Na5CoO2S (space group P4/mmm) was studied in r²SCAN, where its calculated least direct gap equals 1.53 eV.
Within r²SCAN+rVV10, K2NpSnBr8 (space group P2/m) is found to have a calculated least direct gap of 0.75 eV.
Within G0W0@HSE06, BaCuSeF (space group P4/nmm) (single point on the r2SCAN geometry) is found to have a calculated least direct gap of 3.29 eV. Measurements on it find a band gap of 3.0 eV (optical measurement).
Within HSE06, CsEu2F7 (space group C2/m) is found to have a calculated least direct gap of 5.11 eV.
Within HSE06, Y3CoAlS7 (space group P63) is found to have a calculated least direct gap of 2.51 eV.
Within GW (G0W0@HSE06), Cu2CdGeTe2Se2 (space group C2) is found to have a calculated least direct gap of 1.00 eV, a calculated band gap with spin-orbit coupling of 0.95 eV and a calculated least direct gap with spin-orbit coupling of 0.95 eV.
La7ReCl12 (space group R-3) was studied in HSE06, where its calculated least direct gap equals 0.64 eV and its calculated band gap with spin-orbit coupling equals 0.60 eV.
Cu2ZnSiS4 (space group Pmn2_1) (single point on the r2SCAN geometry) was studied in G0W0@r²SCAN, plus r²SCAN's shift by spin-orbit coupling, where its calculated least direct gap equals 2.76 eV. When it is measured, the smallest direct gap is 3.32 eV (wurtz-stannite, 300 K).
Within GW (G0W0@r²SCAN), ordered CuInTe0.5S1.5 (space group C2) is found to have a calculated least direct gap of 0.90 eV, a calculated band gap with spin-orbit coupling of 0.89 eV and a calculated least direct gap with spin-orbit coupling of 0.89 eV.
Th2Se5 (space group Pbcn) (on the r2SCAN structure) was studied in G0W0@HSE06, where its calculated least direct gap equals 1.61 eV.
Within HSE06, K6I2Br3 (space group C2/m) is found to have a calculated least direct gap of 0.89 eV and a calculated band gap with spin-orbit coupling of 0.60 eV.
Within GW (G0W0@HSE06), CuAuIn2Te4 (space group I-4) is found to have a calculated least direct gap of 0.72 eV.
PuNI (space group P4/nmm) was studied in r²SCAN+rVV10, where its calculated least direct gap equals 0.42 eV.
stannite Cu2MgSnS4 was studied in GW (G0W0@r²SCAN), where its calculated least direct gap equals 1.45 eV, its calculated band gap with spin-orbit coupling equals 1.43 eV and its calculated least direct gap with spin-orbit coupling equals 1.43 eV. In experiments on it, the band gap is 1.6 eV.
Within G0W0@r²SCAN, Tl2Hg3S4 (space group C2/c) (on the r2SCAN+rVV10 structure) is found to have a calculated least direct gap of 2.65 eV.
Within GW (G0W0@r²SCAN), CuAl2AsSe2 (space group I-4m2) is found to have a calculated least direct gap of 2.07 eV, a calculated band gap with spin-orbit coupling of 2.04 eV and a calculated least direct gap with spin-orbit coupling of 2.04 eV.
La3CuGeSe7 (space group P63) (on the r2SCAN+rVV10 structure) was studied in G0W0@PBE, where its calculated least direct gap equals 2.32 eV. When it is measured, the band gap is 2.0 eV (hexagonal, approximate value).
Ra2DyCu2CoO7 (space group Pmmm) was studied in HSE06 (remark: 4f levels left out), where its calculated least direct gap equals 1.69 eV.
Within G0W0@r²SCAN, plus r²SCAN's shift by spin-orbit coupling, BaAg2SnS4 (space group I222) (single point on the r2SCAN geometry) is found to have a calculated least direct gap of 2.43 eV.
Ba5Sb3 (space group P6_3/mcm) was studied in HSE06, where its calculated least direct gap equals 0.64 eV and its calculated band gap with spin-orbit coupling equals 0.58 eV.
Rb2KHg3F12 (space group P-1) was studied in HSE06, where its calculated least direct gap equals 1.81 eV and its calculated band gap with spin-orbit coupling equals 1.44 eV.
Within HSE06, Ba(O2)2 (space group C2/c) is found to have a calculated least direct gap of 0.61 eV.
Within GW (G0W0@r²SCAN), Cu2BeSiSe4 (space group I-42m) is found to have a calculated least direct gap of 1.89 eV, a quasiparticle weight at valence top of 0.73, a quasiparticle weight at conduction bottom of 0.78, a calculated band gap with spin-orbit coupling of 1.84 eV and a calculated least direct gap with spin-orbit coupling of 1.84 eV.
delafossite SmCuO2 was studied in GW (G0W0@r²SCAN) (remark: 4f levels left out), where its calculated least direct gap equals 4.28 eV, its quasiparticle weight at valence top equals 0.69 and its quasiparticle weight at conduction bottom equals 0.80.